- ScZnInO4 (scandium zinc indium oxide) (#160), N_{O} (next to 1 Sc and 3 Zn), substituted fraction x = 1/16: DFT-PBEsol total magnetic moment per cell 0.999 Bohr magnetons, largest local magnetic moment (spin contribution) 0.466 Bohr magnetons
- ordered GaP0.6As0.4(11-20) surface (#160), 5.9 Å slab: DFT-PBEsol computed energy band gap 0.24 eV; vs experiment: bulk GaP0.6As0.4 (alloy, F-43m): band gap = 2.1 eV (300 K)